Relaxed structures from a DFT study of K on Ga's site in Ga2O3 (R-3c)

They can include metastable forms and reference structures, such as a clean host or a free molecule. Learned potentials proposed many of the starting structures, and made any amorphous part.

A periodic cell (Ga75KO114, charge +2), relaxed in r2SCAN:
190
Lattice="7.4783 10.0743 4.4812 12.4638 -1.4392 -4.4812 -4.9855 11.5135 -4.4812" pbc="T T T"
O 8.582 11.438 -8.191
O 5.503 10.277 -7.932
K 7.514 9.526 -7.123
Ga 5.074 11.456 -6.437
Ga 10.046 11.429 -6.305
Ga 7.41 7.004 -6.156
O 9.199 13.016 -5.691
O 9.19 4.477 -5.595
O 6.431 5.606 -5.551
O 11.464 5.772 -5.586
O 4.234 7.037 -5.605
O 9.214 7.123 -5.64
O 1.775 8.765 -5.622
O 11.742 8.766 -5.578
O 4.021 10.055 -5.594
O 1.754 11.384 -5.595
O 11.778 11.383 -5.581
O 4.269 13.063 -5.611
O 6.508 14.386 -5.592
O 11.478 14.379 -5.592
O 9.214 15.673 -5.612
O 6.716 11.361 -5.52
O 9.123 10.082 -5.436
O 6.72 8.488 -5.261
Ga 12.458 4.341 -4.776
Ga 0.11 8.596 -4.779
Ga 2.548 12.939 -4.789
Ga 7.471 12.911 -4.787
Ga 12.493 12.967 -4.757
Ga 9.962 17.256 -4.789
Ga 7.486 4.245 -4.709
Ga 4.947 8.602 -4.705
Ga 10.025 8.63 -4.692
O -3.985 11.628 -4.484
Ga 12.364 1.509 -4.326
Ga 9.974 5.733 -4.153
Ga -2.137 10.084 -4.218
Ga 2.522 10.099 -4.199
Ga 7.485 10.053 -4.23
Ga 12.493 10.082 -4.151
Ga 5.004 14.386 -4.185
Ga 9.983 14.382 -4.188
Ga 12.412 18.743 -4.193
Ga 4.961 5.718 -4.145
O 8.38 0.05 -3.363
O 10.744 1.314 -3.377
O 13.219 2.956 -3.39
O 10.95 4.293 -3.355
O 3.219 5.646 -3.365
O 8.23 5.644 -3.354
O 13.212 5.6 -3.355
O 0.757 7.329 -3.367
O 3.461 8.641 -3.358
O 0.77 9.946 -3.379
O 3.271 11.657 -3.367
O 10.952 12.943 -3.371
O 8.252 14.25 -3.391
O 5.741 15.971 -3.351
O 10.737 15.962 -3.378
O 8.452 17.257 -3.373
O 10.693 18.563 -3.375
O 8.235 3.007 -3.341
O 5.97 4.305 -3.315
O 10.73 7.301 -3.347
O -1.477 8.625 -3.318
O 8.493 8.634 -3.279
O 13.437 8.62 -3.349
O 5.749 9.917 -3.313
O 10.794 9.928 -3.28
O 8.235 11.633 -3.335
O -1.685 11.651 -3.343
O 13.226 11.67 -3.346
O 1.029 12.952 -3.341
O 5.975 12.97 -3.342
O -1.647 14.279 -3.329
O 3.276 14.287 -3.345
O 13.22 14.295 -3.348
O 15.698 16.095 -3.334
O 13.537 17.371 -3.304
O 5.676 7.24 -3.231
Ga 5.005 11.506 -2.558
Ga 7.492 15.811 -2.56
Ga 9.977 2.842 -2.518
Ga 4.983 2.892 -2.531
Ga 14.943 2.864 -2.528
Ga -2.495 7.21 -2.508
Ga 2.485 7.226 -2.528
Ga 7.459 7.209 -2.522
Ga 12.462 7.176 -2.526
Ga 0.073 11.511 -2.493
Ga 9.966 11.499 -2.549
Ga 14.954 11.518 -2.526
Ga 2.522 15.838 -2.509
Ga 12.441 15.843 -2.528
Ga 10.004 20.164 -2.548
Ga 5.044 0.005 -1.988
Ga 2.501 4.399 -1.997
Ga 14.925 8.638 -1.962
Ga 7.475 12.955 -1.968
Ga 17.418 12.973 -1.962
Ga -0.027 17.261 -1.957
Ga 9.982 17.267 -1.967
Ga 7.494 4.331 -1.909
Ga 12.453 4.301 -1.943
Ga 0.01 8.641 -1.916
Ga 4.986 8.638 -1.914
Ga 9.96 8.627 -1.909
Ga 2.516 12.97 -1.944
Ga 12.448 12.952 -1.925
Ga 5.015 17.274 -1.94
O 1.505 3.001 -1.176
O -0.776 4.242 -1.172
O 16.661 8.492 -1.197
O 6.554 20.146 -1.167
O 4.347 1.588 -1.124
O 6.542 2.886 -1.089
O 4.229 4.191 -1.108
O 9.222 4.192 -1.101
O 1.723 5.919 -1.125
O 6.744 5.885 -1.065
O 11.709 5.878 -1.112
O 16.708 5.884 -1.102
O 3.988 7.206 -1.09
O 8.997 7.193 -1.053
O 13.966 7.18 -1.129
O 1.734 8.512 -1.124
O 6.728 8.502 -1.085
O 11.691 8.489 -1.072
O 4.218 10.213 -1.122
O 9.225 10.206 -1.091
O 14.18 10.201 -1.14
O 1.539 11.52 -1.112
O 6.475 11.535 -1.129
O 11.47 11.514 -1.097
O 16.451 11.532 -1.131
O 4.231 12.85 -1.122
O 9.205 12.828 -1.128
O 14.179 12.805 -1.096
O 1.762 14.543 -1.106
O 6.721 14.546 -1.139
O 11.672 14.508 -1.114
O 8.977 15.849 -1.147
O 4.007 15.9 -1.071
O 1.707 17.128 -1.099
O 6.717 17.177 -1.106
O 4.212 19.1 -0.949
Ga 2.707 1.828 -0.36
Ga 7.469 10.107 -0.381
Ga 2.414 18.66 -0.357
Ga 9.981 5.743 -0.288
Ga 4.983 5.773 -0.3
Ga 2.495 10.07 -0.295
Ga 12.465 10.074 -0.318
Ga 17.379 10.07 -0.303
Ga 4.985 14.412 -0.304
Ga 9.937 14.399 -0.328
Ga 5.129 2.917 0.329
Ga 2.484 7.181 0.293
Ga 7.472 7.21 0.313
Ga 12.486 7.19 0.291
Ga 4.949 11.538 0.265
Ga 9.962 11.538 0.279
Ga 14.922 11.516 0.3
Ga 7.456 15.846 0.278
Ga 2.49 15.852 0.329
O 5.778 4.484 1.145
O 3.471 5.744 1.13
O 5.737 7.084 1.15
O 3.21 8.75 1.106
O 13.218 8.772 1.115
O 5.911 10.057 1.066
O 3.23 11.396 1.107
O 8.185 11.416 1.058
O 13.184 11.387 1.112
O 5.712 13.113 1.087
O 10.716 13.091 1.134
O 3.458 14.426 1.138
O 8.445 14.422 1.075
O 5.722 15.734 1.115
O 8.474 5.819 1.223
O 10.742 7.044 1.16
O 8.228 8.792 1.18
O 10.899 10.101 1.19
Ga 9.982 8.598 1.845
Ga 4.918 8.628 1.928
Ga 7.457 12.998 1.857
Ga 7.319 10.138 2.379
O 9.235 10.352 3.259
O 6.669 11.703 3.276
O 6.542 8.686 3.409

A periodic cell (Ga75KO114, charge +3, atomic moments summing to 0.9 μB), relaxed in r2SCAN with forces of up to 0.16 eV/Å left:
190
Lattice="7.4783 10.0743 4.4812 12.4638 -1.4392 -4.4812 -4.9855 11.5135 -4.4812" pbc="T T T"
O 8.257 8.46 -7.916
O 5.503 10.193 -7.839
K 7.745 10.776 -7.707
O 7.555 8.678 -6.724
Ga 7.538 6.792 -6.432
Ga 5.044 11.431 -6.388
Ga 10.039 11.412 -6.187
O 9.198 4.437 -5.611
O 6.455 5.649 -5.56
O 11.476 5.793 -5.609
O 9.229 7.008 -5.604
O 4.246 7.084 -5.621
O 1.738 8.773 -5.601
O 3.992 10.043 -5.573
O 1.739 11.383 -5.599
O 11.765 11.409 -5.569
O 4.269 13.05 -5.616
O 9.213 13.059 -5.59
O 6.492 14.409 -5.599
O 11.466 14.423 -5.558
O 9.154 15.722 -5.578
O 11.717 8.757 -5.545
O 9.025 10.056 -5.457
O 6.708 11.386 -5.48
Ga 12.473 4.425 -4.786
Ga 0.023 8.61 -4.784
Ga 2.539 12.94 -4.798
Ga 7.455 12.986 -4.759
Ga 9.946 17.288 -4.776
Ga 7.499 4.243 -4.722
Ga 9.978 8.582 -4.739
Ga 12.476 12.985 -4.745
Ga 4.769 8.609 -4.625
Ga 12.36 1.719 -4.398
Ga 4.975 5.725 -4.184
Ga 9.952 5.734 -4.176
Ga -2.332 10.099 -4.214
Ga 2.44 10.109 -4.189
Ga 12.472 10.068 -4.155
Ga 7.524 10.202 -4.155
Ga 4.983 14.396 -4.179
Ga 12.441 18.682 -4.161
Ga 9.964 14.376 -4.144
O -2.864 13.654 -3.484
O 10.819 1.309 -3.366
O 13.21 3.061 -3.388
O 5.972 4.315 -3.351
O 10.937 4.306 -3.369
O 8.218 5.623 -3.358
O 3.244 5.652 -3.376
O 13.204 5.651 -3.363
O 0.743 7.326 -3.363
O 5.735 7.335 -3.428
O -1.499 8.622 -3.367
O 8.373 8.628 -3.44
O 0.739 9.939 -3.361
O 5.752 9.893 -3.423
O 3.251 11.644 -3.373
O 0.97 12.95 -3.368
O 3.237 14.257 -3.378
O 8.226 14.27 -3.362
O 15.757 15.902 -3.399
O 5.726 15.969 -3.362
O 10.697 15.961 -3.359
O 13.46 17.202 -3.362
O 8.435 17.276 -3.365
O 10.688 18.56 -3.364
O 8.417 0.04 -3.337
O 8.242 2.991 -3.345
O 10.692 7.32 -3.341
O 13.445 8.635 -3.348
O 3.407 8.664 -3.301
O 10.733 9.937 -3.32
O 13.221 11.645 -3.346
O 8.266 11.694 -3.31
O 5.959 12.97 -3.334
O 10.961 12.952 -3.344
O 13.234 14.259 -3.348
O -1.689 14.518 -3.315
O -1.726 11.559 -3.229
Ga 4.996 2.889 -2.584
Ga -2.419 7.161 -2.553
Ga 4.988 11.51 -2.555
Ga 2.486 15.823 -2.554
Ga 7.463 15.836 -2.554
Ga 12.405 15.805 -2.556
Ga 9.985 20.155 -2.558
Ga 9.978 2.837 -2.519
Ga 2.457 7.2 -2.513
Ga 7.468 7.202 -2.542
Ga 12.453 7.216 -2.527
Ga 0.021 11.504 -2.521
Ga 9.993 11.512 -2.513
Ga 14.954 11.49 -2.53
Ga 14.886 3.023 -2.434
Ga 5.022 -0.026 -1.988
Ga 2.517 4.382 -2.001
Ga 14.946 8.632 -1.952
Ga 2.492 12.95 -1.954
Ga 17.404 12.949 -1.976
Ga 9.948 17.284 -1.965
Ga 7.49 4.328 -1.928
Ga 12.399 4.355 -1.945
Ga 4.98 8.631 -1.883
Ga 9.971 8.632 -1.928
Ga 0.005 8.666 -1.941
Ga 12.478 12.945 -1.934
Ga 7.472 12.961 -1.939
Ga -0.022 17.275 -1.939
Ga 4.979 17.267 -1.945
O 1.457 2.948 -1.247
O -0.766 4.318 -1.227
O 16.677 8.497 -1.162
O 4.271 1.57 -1.118
O 6.517 2.861 -1.142
O 4.232 4.181 -1.136
O 9.21 4.181 -1.113
O 1.743 5.905 -1.126
O 6.702 5.893 -1.126
O 11.676 5.911 -1.124
O 16.685 5.889 -1.099
O 4.006 7.188 -1.124
O 8.969 7.206 -1.125
O 13.957 7.198 -1.126
O 1.73 8.51 -1.111
O 6.715 8.502 -1.125
O 11.695 8.511 -1.098
O 4.234 10.21 -1.137
O 9.205 10.19 -1.12
O 14.2 10.198 -1.125
O 1.512 11.511 -1.13
O 6.494 11.499 -1.138
O 11.483 11.513 -1.102
O 16.485 11.501 -1.114
O 4.227 12.82 -1.134
O 9.212 12.818 -1.107
O 14.201 12.797 -1.103
O 1.732 14.518 -1.126
O 6.723 14.528 -1.13
O 11.691 14.52 -1.121
O 3.993 15.828 -1.137
O 8.987 15.849 -1.14
O 1.717 17.107 -1.136
O 6.711 17.148 -1.129
O 4.228 18.872 -1.087
O 6.507 20.153 -1.137
Ga 2.497 1.466 -0.773
Ga 2.459 18.649 -0.375
Ga 4.97 5.754 -0.283
Ga 9.95 5.757 -0.293
Ga 17.413 10.039 -0.263
Ga 2.489 10.083 -0.296
Ga 7.473 10.072 -0.314
Ga 12.473 10.07 -0.31
Ga 4.985 14.389 -0.325
Ga 9.946 14.401 -0.329
Ga 5.08 2.874 0.223
Ga 2.491 7.221 0.302
Ga 7.459 7.192 0.29
Ga 12.452 7.193 0.292
Ga 4.966 11.513 0.276
Ga 9.976 11.514 0.265
Ga 14.945 11.501 0.297
Ga 2.496 15.776 0.269
Ga 7.472 15.847 0.262
O 5.717 4.438 1.115
O 3.46 5.798 1.144
O 8.443 5.768 1.13
O 5.734 7.072 1.138
O 10.712 7.059 1.122
O 3.244 8.774 1.104
O 8.215 8.764 1.132
O 13.213 8.766 1.115
O 5.958 10.076 1.119
O 3.241 11.381 1.101
O 8.238 11.377 1.118
O 13.198 11.375 1.116
O 5.736 13.074 1.101
O 10.722 13.076 1.131
O 3.473 14.365 1.114
O 8.471 14.423 1.064
O 5.737 15.686 1.083
O 10.913 10.09 1.171
Ga 7.479 12.983 1.808
Ga 9.954 8.607 1.907
Ga 4.952 8.639 1.958
Ga 7.416 10.074 2.485
O 6.503 8.643 3.403
O 9.143 9.949 3.421
O 6.759 11.668 3.414

A periodic cell (Ga75KO114, atomic moments summing to 1.8 μB), relaxed in r2SCAN:
190
Lattice="7.4783 10.0743 4.4812 12.4638 -1.4392 -4.4812 -4.9855 11.5135 -4.4812" pbc="T T T"
O 8.43 8.074 -7.869
O 5.282 10.244 -7.868
O 8.725 11.894 -7.868
K 7.481 10.07 -7.518
Ga 5.002 11.514 -6.351
Ga 7.464 7.205 -6.345
Ga 9.965 11.497 -6.349
O 9.223 4.429 -5.586
O 6.49 5.739 -5.595
O 11.489 5.763 -5.6
O 9.227 7.039 -5.568
O 4.22 7.057 -5.599
O 1.738 8.756 -5.602
O 11.719 8.759 -5.598
O 3.975 10.075 -5.569
O 1.716 11.383 -5.587
O 11.723 11.385 -5.596
O 4.219 13.092 -5.597
O 9.23 13.106 -5.568
O 6.495 14.403 -5.599
O 11.493 14.407 -5.586
O 9.207 15.702 -5.601
O 6.688 8.691 -5.519
O 9.07 10.08 -5.518
O 6.676 11.448 -5.52
Ga 7.483 4.315 -4.775
Ga 12.475 4.352 -4.777
Ga 0.026 8.605 -4.777
Ga 4.978 8.624 -4.755
Ga 9.982 8.634 -4.754
Ga 2.489 12.946 -4.776
Ga 7.472 12.961 -4.755
Ga 12.461 12.956 -4.776
Ga 9.934 17.261 -4.777
Ga 7.477 10.074 -4.328
Ga 12.444 1.539 -4.215
Ga 4.983 5.751 -4.186
Ga 9.966 5.758 -4.169
Ga -2.394 10.038 -4.218
Ga 2.496 10.075 -4.171
Ga 12.467 10.075 -4.186
Ga 4.981 14.392 -4.188
Ga 9.971 14.386 -4.171
Ga 12.384 18.645 -4.214
O 10.733 1.303 -3.363
O 8.231 3.008 -3.362
O 13.229 3.068 -3.367
O 5.968 4.312 -3.364
O 10.948 4.316 -3.363
O 3.249 5.623 -3.362
O 8.225 5.627 -3.355
O 13.219 5.647 -3.364
O 0.774 7.315 -3.364
O 10.731 7.323 -3.352
O -1.464 8.595 -3.367
O 3.469 8.631 -3.352
O 8.461 8.646 -3.35
O 13.445 8.637 -3.362
O 0.757 9.946 -3.364
O 5.75 9.936 -3.351
O -1.748 11.638 -3.362
O 3.252 11.649 -3.356
O 8.222 11.639 -3.35
O 13.223 11.648 -3.365
O 10.955 12.945 -3.356
O 0.981 12.953 -3.362
O 3.242 14.261 -3.365
O 8.233 14.267 -3.352
O 13.221 14.26 -3.362
O 5.738 15.959 -3.363
O 10.728 15.957 -3.364
O 8.441 17.258 -3.364
O 13.447 17.279 -3.363
O 10.668 18.557 -3.366
O 8.372 0.047 -3.32
O 5.72 7.297 -3.322
O 10.761 9.94 -3.321
O 5.952 12.983 -3.322
O -1.656 14.31 -3.318
O 15.716 15.867 -3.315
Ga 2.497 15.828 -2.551
Ga 4.983 2.883 -2.55
Ga 9.97 2.872 -2.53
Ga 14.955 2.886 -2.517
Ga -2.483 7.191 -2.514
Ga 2.502 7.194 -2.529
Ga 7.476 7.216 -2.548
Ga 12.459 7.204 -2.53
Ga -0.006 11.515 -2.53
Ga 5.003 11.504 -2.549
Ga 9.953 11.502 -2.548
Ga 14.952 11.51 -2.549
Ga 7.472 15.822 -2.53
Ga 12.467 15.833 -2.53
Ga 9.964 20.145 -2.518
Ga 4.985 -0.007 -1.951
Ga 2.504 4.332 -1.965
Ga 14.936 8.636 -1.964
Ga 17.454 12.954 -1.95
Ga -0.007 17.271 -1.951
Ga 4.993 17.251 -1.966
Ga 7.477 4.326 -1.947
Ga 12.455 4.324 -1.948
Ga 0.011 8.638 -1.948
Ga 4.993 8.64 -1.948
Ga 9.961 8.638 -1.947
Ga 2.5 12.946 -1.948
Ga 7.478 12.941 -1.947
Ga 12.454 12.947 -1.947
Ga 9.967 17.258 -1.948
O 1.528 2.898 -1.182
O 16.666 8.507 -1.181
O 4.238 18.813 -1.183
O 4.24 1.569 -1.121
O 6.499 2.876 -1.127
O -0.746 4.205 -1.128
O 4.236 4.191 -1.129
O 9.21 4.19 -1.124
O 1.744 5.894 -1.125
O 6.719 5.887 -1.114
O 11.702 5.885 -1.125
O 16.673 5.886 -1.128
O 4.006 7.202 -1.111
O 8.986 7.199 -1.117
O 13.964 7.197 -1.125
O 1.739 8.508 -1.124
O 6.72 8.502 -1.105
O 11.699 8.502 -1.111
O 4.234 10.204 -1.118
O 9.216 10.203 -1.105
O 14.191 10.208 -1.13
O 1.516 11.514 -1.124
O 6.495 11.514 -1.105
O 11.481 11.509 -1.114
O 16.46 11.521 -1.122
O 4.232 12.823 -1.114
O 9.212 12.817 -1.117
O 14.199 12.825 -1.126
O 1.734 14.519 -1.127
O 6.727 14.515 -1.111
O 11.705 14.515 -1.124
O 4.003 15.822 -1.129
O 8.992 15.826 -1.124
O 1.731 17.127 -1.122
O 6.725 17.129 -1.126
O 6.507 20.129 -1.129
Ga 2.52 1.459 -0.338
Ga 4.982 5.762 -0.302
Ga 9.967 5.758 -0.306
Ga 2.496 10.075 -0.306
Ga 7.477 10.073 -0.309
Ga 12.458 10.067 -0.302
Ga 17.415 10.086 -0.335
Ga 4.992 14.39 -0.302
Ga 9.969 14.386 -0.306
Ga 2.492 18.674 -0.345
Ga 5.021 2.892 0.273
Ga 2.492 7.196 0.294
Ga 7.476 7.191 0.287
Ga 12.463 7.194 0.293
Ga 4.982 11.516 0.287
Ga 9.974 11.514 0.287
Ga 14.923 11.537 0.274
Ga 2.486 15.791 0.272
Ga 7.478 15.83 0.293
O 5.749 4.462 1.114
O 8.454 5.748 1.108
O 3.477 5.762 1.124
O 5.745 7.081 1.141
O 10.731 7.057 1.103
O 3.238 8.764 1.103
O 8.225 8.765 1.129
O 13.21 8.764 1.124
O 5.97 10.08 1.129
O 10.934 10.069 1.141
O 3.244 11.391 1.109
O 8.237 11.376 1.129
O 13.199 11.382 1.114
O 5.752 13.07 1.141
O 10.734 13.082 1.109
O 3.482 14.378 1.115
O 8.462 14.399 1.104
O 5.745 15.694 1.125
Ga 9.963 8.609 1.929
Ga 4.966 8.653 1.931
Ga 7.502 12.958 1.932
Ga 7.477 10.075 2.515
O 6.504 8.668 3.428
O 9.182 9.933 3.43
O 6.745 11.62 3.428

A periodic cell (Ga75KO114, charge +4), relaxed in r2SCAN with forces of up to 0.15 eV/Å left:
190
Lattice="7.4783 10.0743 4.4812 12.4638 -1.4392 -4.4812 -4.9855 11.5135 -4.4812" pbc="T T T"
O 8.207 8.535 -7.98
O 5.528 10.187 -7.838
K 7.793 10.873 -7.682
O 7.547 8.719 -6.779
Ga 7.522 6.831 -6.438
Ga 5.046 11.435 -6.373
Ga 10.038 11.388 -6.108
O 9.193 4.446 -5.621
O 6.453 5.659 -5.577
O 11.467 5.794 -5.612
O 9.216 7.019 -5.615
O 4.244 7.08 -5.621
O 1.739 8.772 -5.601
O 4 10.039 -5.577
O 1.75 11.38 -5.606
O 11.778 11.41 -5.582
O 9.197 13.03 -5.647
O 4.268 13.05 -5.615
O 6.489 14.402 -5.602
O 11.456 14.417 -5.569
O 9.152 15.706 -5.587
O 11.717 8.747 -5.532
O 6.706 11.376 -5.467
O 9.009 10.037 -5.421
Ga 12.473 4.429 -4.793
Ga 0.022 8.607 -4.786
Ga 2.543 12.935 -4.799
Ga 7.449 12.983 -4.759
Ga 12.484 12.993 -4.754
Ga 9.943 17.28 -4.782
Ga 7.491 4.248 -4.737
Ga 9.973 8.556 -4.727
Ga 4.768 8.606 -4.624
Ga 12.288 1.735 -4.42
Ga 4.974 5.73 -4.192
Ga 9.949 5.721 -4.179
Ga -2.355 10.071 -4.244
Ga 2.439 10.11 -4.188
Ga 4.981 14.396 -4.176
Ga 12.439 18.668 -4.169
Ga 12.477 10.067 -4.144
Ga 7.509 10.195 -4.123
Ga 9.969 14.385 -4.149
O -2.568 13.532 -3.523
O 10.792 1.304 -3.362
O 8.241 2.99 -3.358
O 13.213 3.009 -3.397
O 5.975 4.316 -3.37
O 10.943 4.294 -3.378
O 8.219 5.621 -3.363
O 13.205 5.631 -3.365
O 3.242 5.653 -3.385
O 0.745 7.325 -3.368
O 5.737 7.337 -3.436
O -1.5 8.615 -3.377
O 8.376 8.623 -3.418
O 13.44 8.627 -3.353
O 0.734 9.945 -3.36
O 5.743 9.896 -3.411
O 3.247 11.646 -3.371
O 0.96 12.945 -3.378
O 10.954 12.946 -3.365
O 3.233 14.255 -3.379
O 8.23 14.264 -3.379
O 13.232 14.252 -3.355
O -1.623 14.578 -3.392
O 15.748 15.931 -3.407
O 5.728 15.967 -3.366
O 10.701 15.961 -3.362
O 13.451 17.199 -3.37
O 8.44 17.273 -3.377
O 10.693 18.558 -3.367
O 8.437 0.017 -3.342
O 10.689 7.309 -3.34
O 3.406 8.668 -3.302
O 10.731 9.941 -3.325
O 13.219 11.644 -3.349
O 8.269 11.694 -3.314
O 5.959 12.97 -3.33
O -1.788 11.435 -3.086
Ga 5.014 2.888 -2.6
Ga -2.427 7.166 -2.559
Ga 4.983 11.512 -2.551
Ga 2.493 15.829 -2.557
Ga 7.468 15.835 -2.565
Ga 12.409 15.794 -2.561
Ga 9.985 20.141 -2.554
Ga 9.964 2.841 -2.514
Ga 2.458 7.206 -2.522
Ga 7.464 7.195 -2.537
Ga 12.451 7.203 -2.532
Ga 0.041 11.504 -2.506
Ga 9.993 11.516 -2.513
Ga 14.954 11.489 -2.536
Ga 14.882 3.01 -2.444
Ga 5.035 -0.031 -1.993
Ga 2.524 4.399 -2.005
Ga 14.947 8.626 -1.952
Ga 0.002 8.659 -1.953
Ga 2.497 12.957 -1.954
Ga 17.392 12.956 -1.995
Ga -0.023 17.273 -1.956
Ga 4.986 17.265 -1.951
Ga 9.952 17.282 -1.969
Ga 7.494 4.333 -1.944
Ga 12.396 4.344 -1.948
Ga 4.981 8.635 -1.882
Ga 9.967 8.631 -1.92
Ga 12.478 12.937 -1.939
Ga 7.472 12.959 -1.94
O 6.533 2.859 -1.156
O 1.439 2.977 -1.213
O 4.25 4.191 -1.167
O -0.778 4.335 -1.249
O 16.682 8.488 -1.159
O 8.983 15.848 -1.151
O 4.296 1.562 -1.127
O 9.211 4.181 -1.117
O 1.742 5.909 -1.128
O 6.707 5.896 -1.134
O 11.678 5.906 -1.13
O 16.683 5.882 -1.108
O 4.005 7.191 -1.13
O 8.969 7.206 -1.119
O 13.956 7.192 -1.133
O 1.725 8.511 -1.114
O 6.713 8.501 -1.122
O 11.695 8.512 -1.103
O 4.233 10.213 -1.133
O 9.204 10.194 -1.115
O 14.207 10.193 -1.128
O 1.513 11.515 -1.129
O 6.498 11.499 -1.132
O 11.483 11.509 -1.106
O 16.486 11.5 -1.12
O 4.228 12.82 -1.132
O 9.215 12.822 -1.107
O 14.203 12.795 -1.112
O 1.733 14.521 -1.133
O 6.727 14.528 -1.136
O 11.691 14.509 -1.126
O 3.992 15.833 -1.138
O 1.712 17.105 -1.14
O 6.715 17.148 -1.137
O 4.227 18.878 -1.102
O 6.51 20.16 -1.129
Ga 2.502 1.505 -0.94
Ga 2.458 18.642 -0.383
Ga 4.975 5.76 -0.298
Ga 9.952 5.757 -0.297
Ga 17.411 10.036 -0.279
Ga 2.488 10.08 -0.3
Ga 7.469 10.068 -0.312
Ga 12.48 10.067 -0.316
Ga 4.987 14.393 -0.336
Ga 9.945 14.41 -0.336
Ga 5.118 2.894 0.202
Ga 2.49 7.216 0.295
Ga 7.461 7.194 0.293
Ga 12.454 7.191 0.288
Ga 4.964 11.512 0.277
Ga 9.976 11.513 0.253
Ga 14.959 11.498 0.288
Ga 2.496 15.783 0.269
Ga 7.468 15.849 0.254
O 5.735 4.455 1.102
O 3.46 5.788 1.131
O 8.449 5.772 1.128
O 5.732 7.079 1.133
O 10.718 7.059 1.118
O 3.239 8.77 1.103
O 8.216 8.773 1.133
O 13.216 8.764 1.112
O 5.961 10.079 1.124
O 3.238 11.377 1.102
O 8.25 11.386 1.142
O 13.212 11.369 1.104
O 5.731 13.074 1.098
O 3.466 14.369 1.108
O 8.476 14.428 1.065
O 5.73 15.691 1.071
O 10.914 10.097 1.177
O 10.718 13.058 1.155
Ga 7.474 12.997 1.792
Ga 4.95 8.639 1.948
Ga 9.959 8.605 1.891
Ga 7.417 10.076 2.489
O 6.505 8.644 3.404
O 9.157 9.966 3.425
O 6.751 11.671 3.417
